With GW (G0W0@r²SCAN), we obtain for huntite-type yttrium aluminum borate a calculated E_g (direct) of 8.95 eV, a quasi-particle pole strength at the valence band top of 0.81, a quasiparticle renormalization factor Z at the CBM of 0.85, a calculated band-gap energy (incl. SOC) of 8.91 eV and a calculated min. direct gap (incl. SOC) of 8.94 eV. In experiments on it, the optical gap is 7.29 eV (vacuum-ultraviolet transmission cutoff).
With r2SCAN meta-GGA, we obtain for Cu6Ga6Sn (Immm) an atomic volume of 14.6 A^3/atom.
With r2SCAN meta-GGA, we obtain for Ba₂CaWN₄ (Pbca) an average Bader volume per Ba atom of 26.1 Å³, an average Bader volume per Ca atom of 13.3 Å³, an average Bader volume per W atom of 12.4 Å³ and an average Bader volume per N atom of 19.3 Å³.
With r2SCAN meta-GGA, we obtain for Zr5Cd3 (P4/mmm) a magnetic polarization J of 0.038 T and a P(E_F) of -2 %.